orthorhombic GeLi<sub>2</sub>Te<sub>2</sub> in Pmn2<sub>1</sub> (start: r²SCAN) was studied in G0W0 from r2SCAN, where its minimum over k of E<sub>c</sub>(k) − E<sub>v</sub>(k) in r2SCAN-based G0W0 equals 1.37 eV and its difference between the direct and fundamental band gaps (G0W0 from r2SCAN) equals 0.05 eV.

Within rev-vdW-DF2, rhombohedral selenium disulfide in R-3m is found to have a mass density of 3.69 g/cm³ and a decomposition energy ΔE<sub>d</sub> (compound minus competing phases) of 210 meV atom⁻¹.

Within DFT (r2SCAN), Ca4InSb in Pmn21 is found to have a mass density of 3.38 g/cm³, a decomposition energy ΔE<sub>d</sub> (compound minus competing phases) of 21 meV atom⁻¹ and an E<sub>coh</sub> per atom of 2.97 eV/atom.

Within r2SCAN+rVV10, triclinic I<sub>2</sub>NbS<sub>2</sub> in P-1 is found to have a volume per atom of 28.8 Å³ per atom.

rhombohedral B<sub>4</sub>Li<sub>5</sub>V in R-3m was studied in DFT (r2SCAN), where its calculated band gap equals 0.00 eV.

orthorhombic Ca<sub>2</sub>GaN in Cmcm was studied in r2SCAN+rVV10, where its photon-energy span of the hyperbolic band equals 1.11 eV, its CIELAB chroma equals 8, its L* colour parameter equals 68, its a* (CIE 1976 L*a*b*) equals 8, its b* equals 1 and its minimum plasma energy over polarizations equals 1.09 eV.

AgMgO2 in P63/mmc was studied in DFT (r2SCAN) (remark: the magnetic order is undecided), where its maximum local moment m<sub>max</sub> equals 0.16 μB, its spontaneous magnetization equals 0.10 T, its magnitude of the spin polarization at the Fermi level equals 40 % and its E(lowest non-FM order) − E(FM) equals 1.8 meV per magnetic atom.

monoclinic Br<sub>2</sub>CdS<sub>3</sub>Sb<sub>2</sub> in P2<sub>1</sub>/m was studied in hybrid DFT (HSE06), where its calculated band gap equals 1.73 eV.

Within DFT (r2SCAN), rhombohedral CuH<sub>2</sub>Pd<sub>3</sub> in R-3m is found to have a ΔH<sub>f</sub> of -0.06 eV/atom.

hexagonal BeIr<sub>3</sub>SiY in P-6m2 was studied in DFT (r2SCAN), where its volume per atom equals 15.3 Å³ per atom.

trigonal Ag<sub>2</sub>Na<sub>2</sub>Sn in P-3m1 was studied in DFT (r2SCAN), where its ΔH<sub>f</sub> equals -0.04 eV/atom.

monoclinic AgCrS<sub>4</sub>Ti in P2/m was studied in r2SCAN+rVV10, where its maximum local moment m<sub>max</sub> equals 2.70 μB, its spontaneous magnetization equals 0.00 T and its E(lowest non-FM order) − E(FM) equals -15 meV per magnetic atom.

tetragonal Al<sub>8</sub>Cu<sub>4</sub>Y in I4/mmm was studied in DFT (r2SCAN), where its bulk modulus K equals 114 GPa.

Within DFT (r2SCAN), berlinite (aluminum phosphate) is found to have a high-frequency dielectric constant ε<sub>∞</sub> of 2.36. Experiment gives it an electronic permittivity of 2.32 (in the basal plane, optical value quoted from Weber's handbook).

cubic TaZn<sub>3</sub> in Pm-3m was studied in DFT (r2SCAN), where its solar absorptivity of a planar surface equals 50 %, its Q<sub>LSP</sub> (−ε′/ε″) at 633 nm equals 0.00 and its reflectivity R(λ = 633 nm) equals 38 %.

Within DFT (r2SCAN), cubic K<sub>2</sub>O<sub>3</sub>Sn<sub>2</sub> is found to have a volume per atom of 20.9 Å³ per atom. As measured, K2O3Sn2 (R-3m) has a volume of 21.28 Å³/atom (diffraction).